DFT-PBEsol gives Cu4InSn (F-43m) a bulk modulus B_0 of 114 GPa.
DFT-HSE06 gives CaMn2P2 (P-3m1) (remark: doubtful) a frequency of the lowest Γ-point optical mode (negative values denote imaginary frequencies) of 125.2 cm^-1.
PET-OMAD-S (machine-learned potential) gives MgLu3N (Pm-3m) a heat of formation of -0.75 eV per atom.
PET-OMAD-S (machine-learned potential) predicts that MgZnSn (P6_3/mmc) has a frequency of the lowest Γ-point optical mode (negative values denote imaginary frequencies) of 65.19 cm^-1.
B1WC predicts that Ga2Se2Te (I4_1md) (+3% biaxial strain in the (100) plane) has a calculated band gap of 2.31 eV.
DFT-PBEsol predicts that TiTaIn2 (P4/mmm) has a frequency of the lowest Γ-point optical mode (negative values denote imaginary frequencies) of 89.72 cm^-1.
DFT-r2SCAN gives Ba2CaO3 (C2/c) an average nearest-neighbor distance at the 4-coordinate Ca site of 2.217 Å.
PBE0+SOC predicts that BiGaF6 (R-3) (+0.5% biaxial strain in the (11-20) plane) has an atomic volume of 16.6 Å³ per atom.
rMGGAC predicts that AgInSn (Ima2) has an electronic density of states near the Fermi level (within about 0.2 eV) of 0.382 states/eV per atom.
DFT (LDA) gives NaH2N (P-42_1m) (-1% biaxial strain in the (001) plane) (remark: without LO-TO splitting) a top zone-centre optical mode of 3216 cm^-1. In the lab, unstrained NaH2N (Fddd) shows a highest zone-centre phonon of 3258 cm⁻¹ (powder, 295 K, Raman spectroscopy).
SCAN gives TiAl3-type TaNi3 an electronic density of states near the Fermi level (within about 0.2 eV) of 0.358 states/eV per atom and a Fermi-surface average of v_F of 4.573 10⁵ m/s.
r2SCAN+D3(BJ) gives ordered In0.75Ga0.25Se0.5S0.5 (R3m) a calculated smallest direct gap of 1.113 eV.
GW (G₀W₀@PBE) predicts that half-Heusler LiMgSb (F-43m) (on the lattice of LiMgBi) has a calculated smallest direct gap of 2.269 eV.
DFT (LDA) gives ordered Ba0.5Ca0.5Se (P4/mmm) an excess enthalpy over a mechanical mixture of Fm-3m BaSe and Fm-3m CaSe of 119.6 meV/atom.
DFT-r2SCAN gives CaSbO2Cl (P2_1/m) (+1% biaxial strain in the (001) plane) a calculated band gap of 3.75 eV.
DFT-r2SCAN predicts that T′-La2CuO4 (I4/mmm) (-0.75% biaxial strain in the (100) plane) has an electronic density of states near the Fermi level (within about 0.2 eV) of 0.109 states/eV per atom, a strain energy of 1.011 meV/atom and an average in-plane normal stress (+ tensile, − compressive) of -1.554 GPa.